Computed values

crystal & space group & system & method & remark & result & lab value \\
\hline
orthorhombic Ni4B3 & - & -1% (001) biaxial strain & PBEsol & - & density of states within about 0.4 eV of the Fermi level 0.338 states/eV per atom; energy relative to the unstrained cell 2.266 meV/atom; mean in-plane stress, positive in tension -4.575 GPa & - \\
cubic RuGe & F-43m, cubic & - & PET-OMat-S (machine-learned potential) & - & volume 20.8 Å³/atom & - \\
rhombohedral AlGa2ScO6 & R3, rhombohedral & ε_biax = -3% in the (0001) plane, all other strains zero & PBEsol & - & theoretical smallest direct gap 4.917 eV & - \\
orthorhombic V2GeO4F2 & Pnma, orthorhombic & - & PBEsol & - & net magnetic moment 0.44 μB/atom & - \\
rhombohedral Nb2CO & R-3m, rhombohedral & uniaxial strain ε = +1% along [1-100] & PBEsol & - & lattice constant c 15.57 Å; density 7.891 g/cm³; mean distance to the nearest neighbour 2.189 Å; shortest distance from Nb to its first shell of neighbours 2.135 Å; longest distance from Nb to its first shell of neighbours 2.364 Å; mean transverse strain -0.336 % & - \\
tetragonal PbAgKN2 & P-4m2, tetragonal & - & r2SCAN+rVV10 & - & density of states within about 0.2 eV of the Fermi level 0.993 states/eV per atom & - \\
orthorhombic Co5RhW2 & Amm2, orthorhombic & ε_biax = +3% in the (100) plane, all other strains zero & PBEsol & - & net magnetic moment 0.22 μB/atom & - \\
tetragonal In4CuNi & I422, tetragonal & - & MACE-MPA-0 (machine-learned potential) & without LO-TO splitting & highest zone-center phonon frequency 174 cm-1 & - \\
Ru3IrO8 & Cmmm & -2% biaxial strain in the (010) plane & LAK & - & density of states within about 0.4 eV of the Fermi level 0.478 states/eV per atom; energy relative to the unstrained cell 19.27 meV/atom; mean in-plane stress, positive in tension -14.30 GPa & - \\
trigonal Mo5W3N8 & P-3m1, trigonal & uniaxial strain ε = -1% along [1-100] & r2SCAN & - & volume 10.0 Å³/atom & - \\
HfZr2TaSe8 & C2/m & +1.2% shear strain between [001] and [010] & r2SCAN+D3(BJ) & - & mean distance to the nearest neighbour 2.645 Å; shortest distance from Zr to its first shell of neighbours 2.668 Å; longest distance from Zr to its first shell of neighbours 2.676 Å & - \\
orthorhombic MgLiF3 & Cmcm, orthorhombic & - & PBE & - & lattice constant a 2.924 Å; lattice constant b 9.504 Å; lattice constant c 7.343 Å; density 2.872 g/cm³; mean distance to the nearest neighbour 1.986 Å & - \\
NaCl-type lithium hydride & - & uniaxial strain ε = +2% along [111] & PBE & - & lattice constant a 4.027 Å; density 0.808 g/cm³; mean distance to the nearest neighbour 2.014 Å; shortest distance from H to its first shell of neighbours 2.014 Å; longest distance from H to its first shell of neighbours 2.014 Å; mean transverse strain -0.049 % & unstrained LiH (Fm-3m): a = 4.1 Å; unstrained LiH (rock-salt, Fm-3m): density = 0.77 g/cm³ \\
FeI2 & P-3m1 & +2% uniaxial strain along [11-20] & rev-vdW-DF2 & - & density of states within about 0.4 eV of the Fermi level 1.054 states/eV per atom; largest spin moment on one atom 3.344 μB; energy relative to the unstrained cell 1.940 meV/atom; uniaxial stress, positive in tension 0.935 GPa & unstrained FeI2 (CdI2 type, P-3m1): ordered moment = 3.7 μB (for Fe) \\
Pb2Si4C3Ge3 & P3m1 & on the lattice of Sn2Si4C3Ge3 & LDA & - & density of states within about 0.4 eV of the Fermi level 0.259 states/eV per atom & - \\
hexagonal Zn5Sr & P6/mmm, hexagonal & in the unit cell of CaZn5 & WC & - & density of states within about 0.2 eV of the Fermi level 0.331 states/eV per atom & - \\
InGa3TeSe3 & P3m1 & +3.6% shear strain between [1-100] and [11-20] & MACE-MPA-0+D3(BJ) (machine-learned potential) & - & energy relative to the unstrained cell 2.647 meV/atom; shear stress 0.873 GPa & - \\
rhombohedral CdCuC2O6 & R-3, rhombohedral & - & WC & doubtful: it includes the strain energy of another functional's geometry & formation energy -1.14 eV/atom & - \\
tetragonal calcium zirconium oxide (CaZrO3) & P4mm, tetragonal & - & mBJ & doubtful & hole mass (harmonic mean over directions) 2.056 m_e & - \\
rock-salt lead(II) telluride & - & - & LDA & - & shear modulus (Hill average) 29.88 GPa; Young's modulus (Hill average) 74.58 GPa; elastic constant C11 139.6 GPa; elastic constant C12 4.22 GPa; elastic constant C44 16.03 GPa; Poisson's ratio (Hill average) 0.248 & shear modulus = 21.1 GPa (300 K, ultrasonic pulse-echo), Young's modulus = 58 GPa, C11 = 107.2 GPa (single crystal, 298 K, adiabatic), C12 = 7.64 GPa (altaite, 298 K), C44 = 14.89 GPa (10 K, measured by Houston et al.), Poisson's ratio = 0.26 \\
cubic rubidium cadmium chloride & - & in the unit cell of CsCdCl3 & PBE & without LO-TO splitting & highest zone-center phonon frequency 205 cm-1 & - \\
rhombohedral Sn3PO4F3 & R3, rhombohedral & +1% (0001) biaxial strain & PBE & doubtful & hole mass (harmonic mean over directions) 4.360 m_e & - \\
HgCd3S2Se2 & P3m1 & - & GW (G0W0@PBEsol) & - & theoretical smallest direct gap 0.755 eV & - \\
SiO2 & P3121 & +3.6% biaxial strain in the (0001) plane & r2SCAN & - & static dielectric constant 4.4 & unstrained SiO2 (quartz, P3121): static permittivity = 4.52 \\
zinc-blende SiGe & F-43m, cubic & -1.6% (001) biaxial strain & GW (G0W0@PBE) & - & theoretical band gap 0.84 eV & Si0.5Ge0.5 (alloy, amorphous): optical gap = 1.43 eV (film, hydrogenated a-Si,Ge:H, about 50 at.% Ge, magnetron sputtered, Tauc plot) \\
rutile-type zirconium dioxide & P4_2/mnm, tetragonal & - & rigid-ion Morse (force field) & - & energy relative to the fluorite structure -84.21 meV/atom & - \\
monoclinic WGe2SiO8 & C2/m, monoclinic & - & LDA & - & density 7.240 g/cm³; mean distance to the nearest neighbour 1.835 Å; lattice constant a 8.677 Å; lattice constant b 5.875 Å; lattice constant c 4.367 Å; β of the conventional cell 90.76 ° & - \\
β-GaCo & - & - & WC & without LO-TO splitting & highest zone-center phonon frequency 239 cm-1 & - \\
orthorhombic Sn2SbS2Cl3 & Cmc2_1, orthorhombic & - & rev-vdW-DF2 & - & formation energy -0.77 eV/atom & - \\
orthorhombic MoW2O9 & Cmmm, orthorhombic & +2% (001) biaxial strain & PET-OMAD-S (machine-learned potential) & - & volume 15.6 Å³/atom & - \\
CdHgZn2Se4 & P3m1 & P3m1 order with 30% unlike pairs & PBEsol & - & volume 25.4 Å³/atom & - \\
InAuPdBi & F-43m & on the lattice of InAuPdSn & r2SCAN & - & theoretical band gap 0.00 eV & - \\